We ran PBEsol on Mg8S6TeSe (Pm) and found that its average high-frequency dielectric constant is 4.489 and its static refractive index n(0) averaged over directions is 2.119.
We ran PBE on Cd2MgSeTe2 (P3m1) (remark: doubtful) and found that its average high-frequency dielectric constant is 7.382 and its static refractive index n(0) averaged over directions is 2.717.
When tin dioxide (P3_121) is calculated with PBE, the average high-frequency dielectric constant is 3.651 and the static refractive index n(0) averaged over directions is 1.911. Measurements on SnO2 (rutile, P42/mnm) find an electronic permittivity of 4 (directional average) and a refractive index of 2 (approximate).
We ran r2SCAN on AlGa2N3 (I-4m2) and found that its average high-frequency dielectric constant is 5.014, its static refractive index n(0) averaged over directions is 2.239 and its extraordinary minus ordinary refractive index is -0.005.
We ran r2SCAN+D3(BJ)-ATM on cubic silicon nitride and found that its average high-frequency dielectric constant is 4.887. In experiments on Si3N4 (amorphous), the electronic permittivity is 3.8.
When zinc metastannate (C2/m) is calculated with PBE, the average high-frequency dielectric constant is 4.433 and the static refractive index n(0) averaged over directions is 2.106.
When SnHfSi2O8 (I-4m2) is calculated with PBE, the average high-frequency dielectric constant is 3.982, the static refractive index n(0) averaged over directions is 1.995 and the extraordinary minus ordinary refractive index is 0.037.
We ran PBEsol on Ga3AsP2O12 (C2) and found that its average high-frequency dielectric constant is 2.886 and its static refractive index n(0) averaged over directions is 1.699.
When InLiCs2Cl6 (Fm-3m) is calculated with PBEsol, the average high-frequency dielectric constant is 3.218, the static refractive index n(0) averaged over directions is 1.794 and the extraordinary minus ordinary refractive index is 0.000.
When SrMgSe2 (P4/mmm) is calculated with PBEsol (remark: doubtful), the average high-frequency dielectric constant is 6.822 and the static refractive index n(0) averaged over directions is 2.612.
When CsO3Cl (R3m) is calculated with PBE, the average high-frequency dielectric constant is 2.376, the static refractive index n(0) averaged over directions is 1.541 and the extraordinary minus ordinary refractive index is -0.112. Measurements on CsO3Cl (R3m) find a refractive index of 1.508 (powder, at 589 nm, along c, grain immersion in white light).
When CdTiO3 (R3c) is calculated with PBEsol, the average high-frequency dielectric constant is 6.466, the static refractive index n(0) averaged over directions is 2.543 and the extraordinary minus ordinary refractive index is -0.165.